Simulation summary

DFT (PBEsol) run on CsCo2As2 (I4/mmm) finished: density of states within about 0.4 eV of the Fermi level = 0.545 states/eV per atom
BLYP run on Ta (Im-3m), (110) surface, 11.6 Å film finished: work function = 4.31 eV; vs measured: work function = 4.8 eV (bcc, (110) face)
RPBE run on ZnIrHfCa (F-43m, no. 216), (110) facet, 7.0 Å thick film (remark: doubtful: it includes the strain energy of another functional's geometry) finished: surface energy = 0.98 J/m²
DFT (PBEsol) run on Zr3CN2 (Immm), (001) surface, 9.8 Å film finished: work function = 2.64 eV
r2SCAN meta-GGA run on Mo2TiSiC4 (P3m1, no. 156), neutral Mo vacancy (V(Mo)) (site 3 of 4), periodic cell with 48 atoms finished: density of states within about 0.4 eV of the Fermi level = 0.332 states/eV per atom
r2SCAN meta-GGA run on Cd3S2Te (P-3m1), (11-20) surface, 6.0 Å film finished: density of states within about 0.2 eV of the Fermi level = 0.360 states/eV per atom
r2SCAN meta-GGA run on SnGe5 (P3m1, no. 156) finished: density of states within about 0.4 eV of the Fermi level = 0.050 states/eV per atom
r2SCAN+D3(BJ)-ATM run on Zr2Hf3S9Se (Cm, no. 8), isolated sheet, 2 ML finished: ionization energy = 6.51 eV
DFT (PBEsol) run on FeCaP2O7 (P-1, no. 2), neutral O vacancy (V(O)) (site 7 of 7), periodic cell with 44 atoms finished: mean outward shift of the defect site's first shell of neighbours = -0.126 Å, largest shift of a host atom = 0.138 Å
PBE+D3(BJ) run on Sb2SeTe2 (R3m, no. 160) finished: lattice constant a = 4.195 Å, lattice constant c = 29.06 Å
DFT-LDA run on SnCu3 (Pmmn, no. 59), (100) facet, 4.3 Å thick film finished: work function = 4.69 eV
r2SCAN+rVV10 run on ScBi2SbTe6, Cd substituting for Bi (site 2 of 2) in a sheet, 1 in 4 (remark: doubtful) finished: work function = 5.42 eV
DFT (PBEsol) run on rock-salt InP (Fm-3m), (001) surface, 10.9 Å film finished: mean distance to the nearest neighbour = 2.682 Å, distance between the film's outermost nuclei = 8.290 Å, shortest distance between two atoms = 2.677 Å
r2SCAN+D3(BJ) run on MoTiPdS6 (Cm, no. 8), Se atom occupying a S lattice site (Se(S)) (site 4 of 6), sublattice concentration 1/18 finished: substitution energy = 0.27 eV
PET-OMat-S (machine-learned potential) run on Ga2Al2PN3 (I-42m) finished: shear modulus (Hill average) = 82.34 GPa, Young's modulus (Hill average) = 205.9 GPa, highest zone-centre vibration of the computed cell = 630.8 cm⁻¹, energy of mixing from GaAlP2 and GaAlN2 in the P-4m2 structure = 205.6 meV/atom
DFT (PBEsol) run on Ga2InScO6 (P-3m1, no. 164), (10-10) facet, 11.5 Å thick film finished: surface energy = 1.02 J/m²
HSE06@PBE run on InGaSe2 (P-3m1), sheet, 4 layers finished: electron affinity = 4.21 eV
DFT (PBEsol) run on TaNbO5 (Pm), F substituting for O (next to 2 Ta), 1 in 20 finished: substitution energy = -0.63 eV
DFT (PBEsol) run on Nb3TaN4O4 (P1, no. 1) finished: density = 7.600 g/cm³, mean distance to the nearest neighbour = 2.009 Å, lattice constant a = 4.953 Å, lattice constant b = 5.021 Å, lattice constant c = 5.170 Å, mean distance from Ta to its 7 nearest neighbours = 2.085 Å
WC run on Mg2PtAg (P4/mmm), neutral Pt vacancy, 32-atom cell, from the pure elements (remark: doubtful: it includes the strain energy of another functional's geometry) finished: formation energy = 1.90 eV
RPBE+U run on Co3Sn2S2 (R-3m), Ge substituting for Sn (6-fold site), 1 in 8 (remark: doubtful: the moment doesn't fit the electron count, so bands are partly filled on this k-mesh) finished: net spin moment of the cell = 12.29 μB, largest spin moment on one atom = 1.343 μB
r2SCAN meta-GGA run on InScN2 (Pmm2, no. 25), neutral In-on-Sc antisite (In(Sc)) (site 3 of 3), periodic cell with 24 atoms finished: mean outward shift of the defect site's first shell of neighbours = 0.036 Å, largest shift of a host atom = 0.052 Å
r2SCAN meta-GGA run on In2PAs (R3m), neutral In interstitial, 32-atom cell finished: calculated gap between filled and empty levels = 0.000 eV
DFT (PBEsol) run on TiS (P-6m2, no. 187), (11-20) facet, 11.3 Å thick film finished: surface energy = 1.99 J/m²
r2SCAN meta-GGA run on SnSi2GeO8 (P1, no. 1) finished: density = 3.429 g/cm³, mean distance to the nearest neighbour = 1.675 Å, lattice constant a = 5.005 Å, lattice constant b = 5.021 Å, lattice constant c = 7.236 Å, mean distance from Si to its 4 nearest neighbours = 1.618 Å
PBE+D3(BJ) run on rock-salt ZnO (Fm-3m, no. 225), (001) facet, 12.8 Å thick film (remark: doubtful: it includes the strain energy of another functional's geometry) finished: surface energy = 0.93 J/m²
WC run on Ba (Fm-3m), (111) surface, 3.6 Å film finished: density of states within about 0.2 eV of the Fermi level = 4.198 states/eV per atom
DFT (PBEsol) run on TaP (I41md), (110) surface, 5.9 Å film finished: surface energy = 2.61 J/m²
DFT (PBEsol) run on CuLaOSe (P4/nmm, no. 129), (100) facet, 8.0 Å thick film finished: surface energy = 0.79 J/m²
DFT (PBE) run on Ru2PSb (Pmn2_1, no. 31), (010) facet, 6.5 Å thick film finished: surface energy = 1.35 J/m²
DFT-LDA run on Ag3Sn (R-3m) finished: density of states within about 0.4 eV of the Fermi level = 0.317 states/eV per atom
DFT (PBEsol) run on NiCoRu2 (Pmmm, no. 47), (110) facet, 4.2 Å thick film finished: density of states within about 0.2 eV of the Fermi level = 1.301 states/eV per atom, spin polarisation near the Fermi level = -7.93 %, largest spin moment on one atom = 1.022 μB